First-principles data

Formula & Symmetry & System & Theory & Remark & Result & experiment \\
\hline
calcium carbodiimide & R-3m & - & PET-OMAD-S (machine-learned potential) & - & average volume per atom 14.3 Å^3/atom & volume 14.54 Å³/atom (diffraction) \\
15R-zinc monosulfide & R3m & ε_[11-20] = -2.4%, uniaxial & Stillinger-Weber (force field) & - & strain energy per atom 2.892 meV atom⁻¹; uniaxial stress σ (positive in tension) -2.230 GPa & - \\
CuFe7C2 & P4/mmm & - & PET-OMat-S (machine-learned potential) & - & formation energy 0.17 eV per atom & - \\
Nb2SeTe3 & - & nanosheet, uniaxial strain of +1.6% parallel to the shortest primitive vector & DFT-r2SCAN & - & work function 5.29 eV & - \\
MgHgSe2 & R3m & - & DFT (LDA) & without LO-TO splitting & highest Γ-point phonon frequency 290 1/cm & - \\
InAl6Sb7 & R3m & - & DFT-PBE & - & D_calc 4.308 g/cm3; average nearest-neighbour interatomic distance 2.705 Å; cell parameter a 4.447 Å; lattice parameter c 76.22 Å; average distance from the Al site to its 4 nearest neighbors 2.710 Å & - \\
HfNb2TiO8 & Cmm2 & +1.5% uniaxial strain along [001] & DFT (LDA) & - & magnetic moment per atom 0.00 Bohr magnetons per atom & - \\
Pt2CuAl6 & I4/mmm & (001)-plane biaxial strain: +1.5% & DFT-PBE & doubtful & strain energy per atom 3.591 meV atom⁻¹ & - \\
WMoN3F3 & Cm & (100)-plane biaxial strain: +2.4% & DFT-PBEsol & - & average volume per atom 16.0 Å^3/atom & - \\
MgHg2SnO5 & P3m1 & - & MS2 & doubtful: it includes the strain energy of another functional's geometry & formation energy -1.06 eV per atom & - \\
VSnSe4 & - & nanosheet, in-plane εxx = εyy = +0.75% & PW91 & - & work function 5.72 eV & - \\
La2Y3LuO9 & Cm & - & DFT-r2SCAN & doubtful & directional harmonic mean hole mass ⟨1/mh*⟩⁻¹ 6.650 m₀ & - \\